First-principles data

TaSSe in C2, monoclinic by MACE-MPA-0 (machine-learned potential) (remark: doubtful: it includes the strain energy of another functional's geometry) => enthalpy of formation -0.90 eV/atom
TaAs in I4_1md, tetragonal by MACE-MPA-0 (machine-learned potential) (remark: without LO-TO splitting) => highest phonon wavenumber at q = 0 (without LO–TO splitting) 257 cm⁻¹ [lab value: highest zone-centre phonon = 261 cm⁻¹ (at room temperature, by polarised Raman scattering, on a single crystal)]